DFT results

rutile-type nickel difluoride, +1.6% biaxial strain in the (001) plane
functional: r²SCAN
volume: 11.2 Å³ per atom
observed: unstrained NiF2 (P42/mnm): volume 11.11 Å³/atom (diffraction)

Mg2 S1 Se1 (space group P3m1), at 4 GPa
functional: BLYP
volume: 24.2 Å³ per atom

hafnium zirconium nitride HfZr₃N₄ (space group Cmmm)
functional: r²SCAN
volume: 11.9 Å³ per atom

As1 B1 Bi1 In1 (space group R3m)
functional: r2SCAN+D3(BJ)
volume: 22.0 Å³ per atom

Mo1 S2 Te2 W1 (space group P3m1)
functional: optB88-vdW
volume: 22.5 Å³ per atom

Pb2SeCTe5 (space group P3m1)
functional: rVV10
volume: 30.2 Å³ per atom

Ge1 O8 Si1 Sn2 (space group P2/m)
functional: revPBE+D3(BJ)
volume: 10.5 Å³ per atom

vanadium tin telluride VSnTe₄ (space group P2/m)
functional: rVV10
remark: not the ground state
volume: 30.2 Å³ per atom

Al1 B2 N6 Sc3 (space group Cm)
functional: PET-OMAD-S (machine-learned potential)
volume: 12.3 Å³ per atom

strontium calcium ruthenium oxide SrCaRu₂O₆ (space group Imm2)
functional: DFT-LDA
volume: 11.2 Å³ per atom

GaBi (space group P63/mmc)
functional: MACE-MPA-0 (machine-learned potential)
remark: doubtful: it relaxed to a cell whose proportions differ from the given one's by over 8%
volume: 27.1 Å³ per atom

AgHg intermetallic (space group Pm3̄m)
functional: revPBE
volume: 21.4 Å³ per atom

hafnium zirconium titanium hydride Hf₂ZrTi₃H₆ (space group Pm)
functional: GGA-PBE
volume: 11.4 Å³ per atom

strontium gallium silicide SrGaSi₂ (space group P4/mmm), at 0.5 GPa
functional: r²SCAN
volume: 20.9 Å³ per atom

lead ferrotantalate (Pb₂FeTaO₆) (space group Pmm2), at 1.5 GPa
functional: MACE-MPA-0 (machine-learned potential)
volume: 13.4 Å³ per atom

bcc titanium
functional: GGA-PBEsol
volume: 16.5 Å³ per atom
observed: volume 17.68 Å³/atom (298 K, diffraction)

Bi2 Cl2 O1 Te1 (space group P4̄m2)
functional: GGA-PBEsol
volume: 24.5 Å³ per atom

CuScSi2O6 (space group C2/c)
functional: GGA-PBEsol
volume: 13.9 Å³ per atom

titanium molybdenum telluride TiMoTe₄ (space group P6̄m2), +1.2% biaxial strain in the (0001) plane
functional: rVV10
volume: 28.0 Å³ per atom

tungsten rhenium oxide WReO₆ (space group P4/mmm), at 6 GPa
functional: PET-MAD-S 1.6 (machine-learned potential)
volume: 13.1 Å³ per atom

HgMnF4 (space group P-43m)
functional: MACE-MPA-0 (machine-learned potential)
volume: 19.4 Å³ per atom

Ti2PdZn (space group P4/mmm)
functional: MACE-MPA-0 (machine-learned potential)
volume: 15.7 Å³ per atom

Ga3P2Sb (space group P3m1)
functional: revPBE+D3(BJ)
volume: 23.0 Å³ per atom

α-lithium metaaluminate
functional: r2SCAN+D4
volume: 7.9 Å³ per atom
observed: LiAlO2 (P41212): volume 10.52 Å³/atom (diffraction)